Computed values

Calculations on rock salt lead sulfide (under uniaxial strain of +1.5% in the [110] direction) with r²SCAN+rVV10 (remark: without LO-TO splitting) yield a highest optical phonon frequency at Γ of 63 cm^-1. In experiments on unstrained PbS (Fm-3m), the highest zone-centre phonon is 65.04 cm⁻¹ (300 K, zone-centre TO phonon).